fluorite-type CoSi2 [Fm-3m], -0.8% biaxial strain in the (001) plane by PBEsol => lowest optical phonon at the zone centre (negative if imaginary) 332.1 cm⁻¹
tetragonal Pd3Pt3Fe2 [P4mm], -0.75% biaxial strain in the (001) plane by PBE => strain normal to the (001) plane 0.936 %
orthorhombic ZnCdSSe [Pmm2], at 1 GPa by HSE06@PBE => calculated smallest direct gap 1.983 eV; vs experimental value: Cd0.5Zn0.5S0.5Se0.5 (wurtzite, P63mc): band gap = 2.45 eV (film, 300 K, optical transmission)
orthorhombic BiSbO2Se2 [Cmmm] by PBE => density 6.656 g/cm³, mean distance to the nearest neighbour 2.369 Å, lattice constant a 7.453 Å, lattice constant b 10.81 Å, lattice constant c 3.224 Å, mean distance from the Sb site to its 4 nearest neighbours 2.120 Å
InGaAsSb [Pmm2], on the lattice of InGaPSb by PBEsol (remark: without LO-TO splitting) => top optical phonon 239 cm-1
MoSSe, sheet by PBE (remark: doubtful) => ionization energy 6.00 eV
Hf3ZrN4 [Cmmm], at 1.5 GPa by PET-MAD-S 1.6 (machine-learned potential) => volume 11.7 Å³/atom
B2 PdCu [Pm-3m] by r²SCAN => volume 13.4 Å³/atom; vs experimental value: volume = 13.34 Å³/atom (diffraction)
zinc-blende cadmium telluride [F-43m], -1.5% uniaxial strain along [111] by LDA => calculated smallest direct gap 0.645 eV; vs experimental value: unstrained CdTe (zinc blende, F-43m): band gap = 1.5 eV
ZrV3N4 [Cmmm] by PET-OMat-S (machine-learned potential) (remark: not the ground state) => shear modulus (Hill average) 138.8 GPa, Young's modulus (Hill average) 354.7 GPa, Poisson's ratio (Hill average) 0.278, longitudinal speed of sound in a polycrystal 8.361 km/s, transverse speed of sound in a polycrystal 4.639 km/s, elastic Debye temperature 722.5 K
tetragonal InSc2YN4 [P4mm], -2.25% biaxial strain in the (001) plane by PBEsol => lowest optical phonon at the zone centre (negative if imaginary) 106.7 cm⁻¹
orthorhombic Al2NAs [Pmn2_1] by MACE-MPA-0 (machine-learned potential) (remark: doubtful: it relaxed to a cell whose proportions differ from the given one's by over 8%) => volume 15.6 Å³/atom
GeSi7 [Pmm2], +4.5% shear strain between [100] and [010] by PBEsol => mean distance to the nearest neighbour 2.356 Å, shortest distance from Si to its first shell of neighbours 2.348 Å, longest distance from Si to its first shell of neighbours 2.396 Å
monoclinic Mo4S3Se5 [Pm], -1% uniaxial strain along [100] by vdW-DF-C09 => calculated band gap 0.74 eV
tetragonal ZrHfN2 [P4/mmm], +1% uniaxial strain along [100] by r²SCAN => lowest optical phonon at the zone centre (negative if imaginary) 174.5 cm⁻¹
orthorhombic Al3P2Sb [Imm2], on the lattice of Ga3P2Sb by MS2 => calculated band gap 1.07 eV
tetragonal Zn2SeS [P-4m2] by SCAN (remark: doubtful) => lowest optical phonon at the zone centre (negative if imaginary) 81.52 cm⁻¹
orthorhombic Al3PAsSb [Imm2] by r2SCAN+rVV10 (remark: doubtful) => mean electron mass 0.34 m_e
tetragonal Ga2TeS [P4/mmm], at 2 GPa by PBEsol => change in volume -2.786 %
cubic strontium zirconate by vdW-DF => energy of formation -3.55 eV/atom; vs experimental value: SrZrO3 (Pnma): formation enthalpy = -1767.3 kJ/mol (298 K)
monoclinic ReWS2Se2 [Pm], +1.5% biaxial strain in the (001) plane by PBE+D3(BJ) => density of states within about 0.4 eV of the Fermi level 0.411 states/eV per atom, energy relative to the unstrained cell 3.818 meV/atom, mean in-plane stress, positive in tension 2.184 GPa
Pb3ZrTi2O9 [P4/mmm] by PBE => lowest optical phonon at the zone centre (negative if imaginary) -232.4 cm⁻¹
SrScSn2Si2 [Amm2], -1.5% biaxial strain in the (001) plane, other dimensions held by PBE => density of states within about 0.2 eV of the Fermi level 0.434 states/eV per atom
cubic SnAgCu2 [Fm-3m], +1.5% biaxial strain in the (001) plane by PBEsol => calculated band gap 0.00 eV
cubic Cr2ZnSe4 [Fd-3m] by PBE => net moment 0.86 μB/atom; vs experimental value: saturation moment per atom = 0.8571 μB (spinel, 2 K, magnetisation)
Rb2CaHfSe4 [C2/m], +1.2% uniaxial strain along [100] by PET-MAD-S 1.6 (machine-learned potential) => energy relative to the unstrained cell 0.984 meV/atom, uniaxial stress, positive in tension 0.800 GPa
monoclinic SnSi7C8 [Pm], +1.5% biaxial strain in the (001) plane, other dimensions held by GFN1-xTB (tight binding) => calculated band gap 2.15 eV
Ni3Ge2Si3As6 [I-43m] by PBE => net moment 0.00 μB/atom
tetragonal Pb2Mg2Ba [P4/nmm] by AM05 (remark: doubtful) => density of states within about 0.2 eV of the Fermi level 0.240 states/eV per atom
tetragonal lithium monoarsenide [P4/mmm] by vdW-DF => bulk modulus 49 GPa
α-Zr2N2S, +1.2% biaxial strain in the (11-20) plane by PET-OMat-S+D3(BJ) (machine-learned potential) => lowest optical phonon at the zone centre (negative if imaginary) 153.4 cm⁻¹
rhombohedral CdPSe3 [R-3], -2% biaxial strain in the (0001) plane by HSE06@PBE => calculated smallest direct gap 2.505 eV